Simulation summary

According to r2SCAN, VMn2 (I4/mmm) has a mass density of 7.883 g cm⁻³, an average distance from each atom to its closest neighbor of 2.442 angstrom, a unit-cell edge length a of 2.826 angstrom, a lattice parameter c of 8.481 angstrom and an average nearest-neighbor distance around Mn (CN = 8) of 2.451 angstrom.
According to SevenNet-l3i5 (machine-learned potential), triclinic TiZrHf₂C₂Si₂ (P1, No. 1) (2/2 superlattice) has a bulk elastic modulus of 153 GPa.
According to PBEsol, trigonal Rh₂HfP₂ (P-3m1, No. 164) has a formation energy of -1.03 eV atom⁻¹.
At the SCAN+rVV10 level, tetragonal MnCrTi (I4mm, No. 107) shows a volume of 12.3 A^3/atom.
According to PBEsol, PdPtB (P2/m) (2 + 2 superlattice) has a bulk elastic modulus of 221 GPa.
At the PET-MAD-S 1.6 (machine-learned potential) level, Ba2Au2GaSn (P21/c) (2 + 2 superlattice) shows a bulk elastic modulus of 38 GPa.
At the PBEsol level, tetragonal ZnMgC (P4/nmm, No. 129) (1/1 superlattice) shows a mh* (harmonic average over directions) of 0.235 m_0 and a median optical transition energy E_med of 4.298 eV.
At the MGGAC level, Y2Co3RuSi2Ge2 (Pmm2) (1 + 1 superlattice) (remark: doubtful) shows a magnetic moment of 0.07 μ_B/atom.
At the MS-PBEl level, tetragonal AgLi₄ (I4/m, No. 87) shows a volume of 17.4 A^3/atom.
According to PET-MAD-S 1.6+D3(BJ) (machine-learned potential), monoclinic HfRb₂F₄Br₂ (C2/m, No. 12) has an elastic-constant Debye temperature TD of 156.2 K.
According to r2SCAN, cubic Fe₃Ge (Pm-3n, No. 223) has a magnetic moment of 1.99 μ_B/atom. As measured, Fe3Ge (Ni3Sn type, P63/mmc) has a saturation moment per atom of 1.43 μB.
At the PBEsol level, cubic Cr₂W (Fd-3m, No. 227) shows a D(E) averaged from about 0.4 eV below to about 0.4 eV above EF of 1.311 states/eV per atom.
According to LDA, tetragonal Sr₂SiGeO₆ (P4/mmm, No. 123) (1/1 superlattice) has a volume of 10.2 A^3/atom.
According to r2SCAN, orthorhombic CdZnCr₂Hf₄ (Pmmm, No. 47) (1/1 superlattice) has a volume of 18.0 A^3/atom.
According to SevenNet-0+D3(BJ) (machine-learned potential), tetragonal GaAgSe₂ (P-4m2, No. 115) has a volume of 24.6 A^3/atom. Experimentally, GaAgSe2 (I-42d) has a volume of 24.26 Å³/atom (diffraction).
According to BLYP, InBiTeSe (R3m) (1 + 1 superlattice) has a volume of 36.6 A^3/atom.
At the PBEsol level, monoclinic CuLiLa₂Sr₂S₂Te₄ (C2/m, No. 12) (2/2 superlattice) shows an electron band mass of 0.49 m_0.
According to r2SCAN, LiNbFePb (F-43m) has an electron band mass of 0.49 m_0.
At the PBEsol level, Ag2PbS3 (Cmc21) (remark: doubtful: the gap is so narrow that the bands may be crossed or inverted) shows a calculated VBM–CBM gap of 0.04 eV.
According to PBEsol+SOC, CsTbS2 (R-3m) has a largest on-site spin moment of 5.710 μ_B and a maximum on-site orbital magnetic moment (absolute value) of 1.281 μ_B.
At the PBEsol level, PbGe5 (P21/m) shows a volume of 25.6 A^3/atom.
According to PBEsol, orthorhombic TiHfGe₄ (Amm2, No. 38) has a volume of 16.6 A^3/atom.
At the PBEsol level, cubic Zn₂C (Fm-3m, No. 225) (remark: doubtful: two programs disagree under PBEsol) shows a n at 589 nm of 3.959.
At the PBEsol level, Y3PtZn2 (P4/mmm) shows a D(E) averaged from about 0.4 eV below to about 0.4 eV above EF of 0.653 states/eV per atom.